DFT results

With r²SCAN, we obtain for A15 V₃Rh an atomic volume of 13.4 A^3/atom. Experimentally, it has a volume of 13.54 Å³/atom (diffraction).

With r2SCAN+rVV10, we obtain for cubic CsMnO₂ (space group Fd3̄m) an enthalpy of formation of -1.89 eV atom⁻¹.

With GGA-PBEsol, we obtain for cubic RhPdIn₂ (space group Fm3̄m) an incompressibility of 156 GPa.

Calculations on tetragonal CaPdAuGa₂ (space group I4̄m2) (at 2.5 GPa) with BLYP yield a density of states N(E) averaged over approximately E_F ± 0.2 eV of 0.463 states/eV per atom.

Calculations on tetragonal Pt₂PdSi₂ (space group P4/mbm) with r²SCAN yield an enthalpy of formation of -0.50 eV atom⁻¹.

With r²SCAN, we obtain for triclinic V₃Se₄ (space group P1̄) (+2.25% uniaxial strain along [100], other dimensions held) a net magnetization of 0.00 μ_B/atom.

Calculations on BaPdO3 (space group P63/mmc) with GGA-PBEsol yield a CBM effective mass of 0.97 m0.

Calculations on cubic SiSn (space group Fm3̄m) with r²SCAN yield an atomic volume of 22.2 A^3/atom.